Calculated properties

tetragonal FeRuBi₂O₆ (space group P4/mmm, #123), pressure: 20 GPa; OFR2; net magnetic moment: 0.5 μB per atom
Mg3Hg3Se5Te (space group P3m1); hybrid DFT (HSE06); formation energy: -0.8 eV per atom
monoclinic MoNbS₄ (space group P2/m, #10); HSE06+D3(BJ) (remark: doubtful: it includes the strain energy of another functional's geometry); formation energy: -0.9 eV per atom
tetragonal Al₂Ir₂FeMnTi₂ (space group P4̄m2, #115); SCAN+rVV10 (remark: doubtful: it includes the strain energy of another functional's geometry); formation energy: -0.9 eV per atom
tetragonal IrCo₅ (space group P4/mmm, #123), -1.5% equibiaxial strain in (001); DFT (LDA); net magnetic moment: 1.2 μB per atom
Pb2ZnSnS4 (space group R-3m); DFT-PBEsol (remark: without LO-TO splitting); highest zone-center phonon frequency: 249 cm⁻¹
orthorhombic Al₄In₃As₆Sb (space group Imm2, #44); PET-MAD-S 1.6 (machine-learned potential) (remark: without LO-TO splitting); highest zone-center phonon frequency: 370 cm⁻¹
tetragonal Zn₂N (space group P4₂/mnm, #136); BLYP; lowest optical phonon at the zone centre (negative if imaginary): -41.73 cm⁻¹
L21-AlNi₂Ti, -1.6% equibiaxial strain in (001); DFT-PBEsol; density of states within about 0.2 eV of the Fermi level: 0.847 states/eV per atom; mean Fermi velocity: 2.877 10⁵ m/s; energy relative to the unstrained cell: 3.767 meV/atom; mean in-plane stress, positive in tension: -2.802 GPa
triclinic ordered NaSbTe₀.₅Se₁.₅ (space group P1, #1); DFT-PBEsol; mean electron effective mass: 0.23 electron masses
Sc3RuIr2Ga3 (space group P-62m); DFT-PBEsol (remark: doubtful); density of states within about 0.2 eV of the Fermi level: 0.768 states/eV per atom
monoclinic YC₂ (space group C2/m, #12); DFT-PBEsol; elastic Debye temperature: 473.2 K
cubic Ir₃SmB (space group Pm3̄m, #221); DFT (LDA); density of states within about 0.2 eV of the Fermi level: 3.190 states/eV per atom; spin polarisation near the Fermi level: 84.10 %; largest spin moment on one atom: 5.222 μB
K3Li2Nb5O15 (space group P4/mbm), +3% biaxial strain in the (110) plane; hybrid DFT (HSE06); strain normal to the (110) plane: -1.512 %
C15 HfW2 (space group Fd-3m); r²SCAN+rVV10; density of states within about 0.2 eV of the Fermi level: 0.365 states/eV per atom
monoclinic Nb₂PdS₆ (space group C2/m, #12), pressure: 1 GPa; r²SCAN+D3(BJ); longest distance from S to its first shell of neighbours: 2.602 Å; change in volume: -2.372 %
HfSe2 (space group Pca21); DFT-PBEsol; hole mass (harmonic mean over directions): 0.247 m_e
orthorhombic C₅H₃I₂N (space group Fmm2, #42), pressure: 3 GPa; HSE06+D3; volume: 14 Å³ per atom [experiment: C5H3I2N (Fmm2) at ambient pressure: volume 16.30 Å³/atom (148 K, diffraction)]
monoclinic TlH₂N (space group P2₁/m, #11), +1.5% equibiaxial strain in (001); r²SCAN+rVV10 (remark: doubtful: a label or description may not fit the structure that was computed); lattice constant a: 5.613 Å; lattice constant c: 5.575 Å; density: 6.790 g/cm³; strain normal to the (001) plane: -0.580 %
orthorhombic CCl₄ (space group Fdd2, #43); rev-vdW-DF2; calculated smallest direct gap: 4.171 eV
Ge7Si (space group P-4m2), -1.6% biaxial strain in the (001) plane; DFT (r2SCAN); strain normal to the (001) plane: 1.147 %
monoclinic ordered SrAuIn₀.₅Ga₂.₅ (space group C2, #5), lattice fixed to that of Sr₂Zn₂InGa₅; DFT (LDA); calculated band gap: 0.0 eV
hexagonal Cu₃Co₂W₃ (space group P6̄2m, #189); rSCAN; density of states within about 0.2 eV of the Fermi level: 0.921 states/eV per atom
monoclinic LiO₈ (space group Cm, #8); DFT-PBEsol; density of states within about 0.2 eV of the Fermi level: 0.287 states/eV per atom
CaCoNiPb2 (space group P42/mmc); WC; density of states within about 0.2 eV of the Fermi level: 0.675 states/eV per atom; spin polarisation near the Fermi level: -9.05 %; largest spin moment on one atom: 1.055 μB
orthorhombic BiSnAg (space group Fddd, #70); PET-OMat-S (machine-learned potential); formation energy: 0.1 eV per atom
InGaSSe (space group R3m), +0.8% biaxial strain in the (0001) plane; DFT (LDA); calculated smallest direct gap: 0.265 eV
trigonal Sn₂ZrO₆ (space group P3̄1m, #162); G0W0+BSE; refractive index at 589 nm with excitons: 2.082
In3PAs2 (space group Pm), Pm order with 44% unlike pairs; PET-OMat-S (machine-learned potential); elastic Debye temperature: 252.1 K
cubic TiSi (space group Pm3̄m, #221); hybrid DFT (HSE06); calculated band gap: 0.0 eV [experiment: TiSi (Pnma): band gap 0 eV (metallic, no gap)]
orthorhombic Au₃PdSr₄ (space group Pmm2, #25); MACE-MPA-0 (machine-learned potential); volume: 30 Å³ per atom
tetragonal Ru₂CuAg₂ (space group I4/mmm, #139); LAK (remark: doubtful: it includes the strain energy of another functional's geometry); formation energy: 0.3 eV per atom